Q: What does MS1 give for wurtzite gallium phosphide (-0.8% uniaxial strain parallel to [11-20])?
A: The calculated bandgap is 1.78 eV.
In the lab, GaP (P63mc) shows a band gap of 2.19 eV (nanostructure, film, 10 K, photoluminescence excitation).

Task: estimate the WC result for CdGa2S4 in P-42m.
Answer: calculated bandgap 1.61 eV
Experiment gives CdGa2S4 (I-4) a band gap of 3.44 eV (298 K, direct; nature of gap disputed, absorption).

Task: estimate the MS1 result for CaPdTe in F-43m, #216 (remark: doubtful: the gap is so narrow that the bands may be crossed or inverted).
Answer: calculated bandgap 0.06 eV

Q: What does WC give for AuCaSbSr in F-43m, #216 (in the unit cell of SrCaAuBi)?
A: The calculated bandgap is 0.42 eV.